First-principles data

compound, symmetry, case, method, result, experimental value
CsRbZrCl6, F-43m, -, PBE, mean high-frequency relative permittivity 2.776; static refractive index n(0) averaged over directions 1.666; Δn (ne − no) 0.000; lowest zone-center optical phonon frequency (negative if imaginary) 11.70 cm⁻¹, -
BiOBr, Pnma, "+2.25% biaxial strain in the (001) plane, other dimensions held", r2SCAN+D4, mean high-frequency relative permittivity 5.531; static refractive index n(0) averaged over directions 2.352, "BiOBr (layered BiOBr, P4/nmm): refractive index 2.2 (nanostructure, at 1550 nm, in the basal plane, spectral ellipsometry)"
ordered Mg0.75Zn0.25O, P-43m, -1.5% biaxial strain in the (001) plane, PBEsol, mean high-frequency relative permittivity 3.440; static refractive index n(0) averaged over directions 1.855; Δn (ne − no) -0.003, -
aluminum nitride, F-43m, -, LDA, mean high-frequency relative permittivity 4.578; static refractive index n(0) averaged over directions 2.139; Δn (ne − no) 0.000, electronic permittivity 4.2 (zinc blende); AlN (P63mc): refractive index 2.15 (at 413.3 nm)